Simulation summary

AlB4NP4 in R3m by r2SCAN meta-GGA => volume per atom 12 Å³/atom
La2Nb2SiO9 in C2/m by GGA-PBEsol => volume per atom 13 Å³/atom
Na2CAs2 in I4/mmm by PET-MAD-S 1.6 (machine-learned potential) => volume per atom 33 Å³/atom
Cr3NbZr2N6 in P3m1 by GGA-PBEsol => volume per atom 10 Å³/atom
HfPd2In in P4/mmm, +1.6% biaxial strain in the (001) plane by HSE06 hybrid DFT => volume per atom 18 Å³/atom
NiCu4Al2 in R-3m by EAM (force field) (remark: doubtful: it relaxed to a cell whose proportions differ from the given one's by over 8%) => volume per atom 13 Å³/atom
LaCu4Sn2 in I4/mcm by PET-OMat-S (machine-learned potential) => volume per atom 19 Å³/atom
Mg3IrO6 in R-3 by MACE-MPA-0 (machine-learned potential) => volume per atom 11 Å³/atom
CrAu2 in Pnma, under 12 GPa by PET-OMat-S (machine-learned potential) => volume per atom 15 Å³/atom
LiCoC4O4 in P-43m by HSE06 hybrid DFT => volume per atom 17 Å³/atom
RbBiS2 in R-3m by PET-OMat-S (machine-learned potential) => volume per atom 29 Å³/atom
KNiO6I in P312, uniaxially strained by +2.4% along [0001] by vdW-DF-C09 => volume per atom 15 Å³/atom
C3H5N3O8 in Cmc2_1 by r2SCAN+D3(BJ) => volume per atom 10 Å³/atom; vs experimental value: volume 10.48 Å³/atom (293 K, diffraction)
RuPtAl2 in P4/mmm, ordered P4/mmm structure with 67% unlike-atom pairs by PET-MAD-S 1.6 (machine-learned potential) => volume per atom 14 Å³/atom
rosiaite-type PbSb2O6, uniaxially strained by +0.75% along [1-100] by GGA-PBEsol => volume per atom 15 Å³/atom; vs experimental value: unstrained PbSb2O6 (P-31m): volume 14.49 Å³/atom (diffraction)
AlBNAs in P3m1 by GGA-PBEsol => volume per atom 13 Å³/atom